As measured, Ca3SnO (Pm-3m) has a volume of 22.59 Å³/atom (diffraction). Calculations on inverse perovskite Ca3SnO with PET-OMat-S+D3(BJ) (machine-learned potential) yield a volume of 21.9 Å³ per atom. Calculations on PbSnTe2 (Pmmn, no. 59) with PET-OMat-S (machine-learned potential) yield a volume of 34.2 Å³ per atom. With MACE-MPA-0 (machine-learned potential), we obtain for PdPt3Ag2S6 (C2/m) a volume of 19.4 Å³ per atom. Calculations on GaSBr (Pmn2_1, no. 31) with r²SCAN+D4 yield a volume of 25.4 Å³ per atom. Calculations on W2NiAl3 (R-3m, no. 166) with rev-vdW-DF2 yield a volume of 13.7 Å³ per atom. With optB86b-vdW, we obtain for BSi2As (I-42d, no. 122) (biaxially strained by +1.5% in the (001) plane) a volume of 16.8 Å³ per atom. As measured, unstrained Pt (Fm-3m) has a volume of 15.08 Å³/atom (diffraction). With MEAM (force field), we obtain for Pt (Fm-3m, no. 225) (biaxially strained by +0.75% in the (111) plane) a volume of 15.1 Å³ per atom. In experiments on GaN (P63mc), the volume is 11.52 Å³/atom (diffraction). Calculations on zinc-blende GaN (F-43m) with WC yield a volume of 11.8 Å³ per atom. In the lab, AgSbO3 (Fd-3m) shows a volume of 13.44 Å³/atom (298 K, diffraction). With DFT-PBEsol, we obtain for AgSbO3 (C2/m, no. 12) a volume of 14.1 Å³ per atom. With MACE-MPA-0 (machine-learned potential), we obtain for SbGaSO6 (P312, no. 149) a volume of 11.1 Å³ per atom. As measured, SrV2O6 (Pnma) at ambient pressure has a volume of 12.49 Å³/atom (diffraction). Calculations on SrV2O6 (C2/m, no. 12) (at 4 GPa) with DFT (r2SCAN) yield a volume of 12.4 Å³ per atom. With DFT (r2SCAN), we obtain for SnGeSe4 (C2) (-3% uniaxial strain along [100]) a volume of 29.9 Å³ per atom. With DFT (LDA), we obtain for Ga3AlP2Sb2 (P3m1, no. 156) a volume of 23.7 Å³ per atom. With HSE12s, we obtain for GeP2 (Pa-3, no. 205) a volume of 17.2 Å³ per atom. Calculations on LaRh2Zn3 (P6/mmm, no. 191) (uniaxial strain ε = +2% along [1-100]) with hybrid DFT (HSE06) yield a volume of 17.8 Å³ per atom. With HSEsol, we obtain for SrCaMgGa (F-43m, no. 216) a volume of 28.8 Å³ per atom. With PET-OMAD-S (machine-learned potential), we obtain for Pb3Se2Te (P-3m1, no. 164) a volume of 30.0 Å³ per atom. Calculations on Hf2Pb (I4/mcm) with DFT (LDA) yield a volume of 21.9 Å³ per atom. With DFT-PBEsol, we obtain for BaMg2N2 (P-3m1, no. 164) (at 3 GPa) a volume of 15.0 Å³ per atom. With DFT-PBEsol, we obtain for K2Ag2ThS4 (C2/m) (+1.6% uniaxial strain along [100]) a volume of 24.5 Å³ per atom. Calculations on ZnHfN2 (P3m1, no. 156) with DFT (LDA) yield a volume of 11.6 Å³ per atom. Calculations on Ba2Pt (R-3m, no. 166) with HISS yield a volume of 46.6 Å³ per atom. Calculations on Ba2Br5 (Ibam, no. 72) (biaxially strained by -2.25% in the (001) plane) with optPBE-vdW yield a volume of 32.5 Å³ per atom. With HISS, we obtain for Ag4SiGeS6 (Cm, no. 8) a volume of 21.7 Å³ per atom.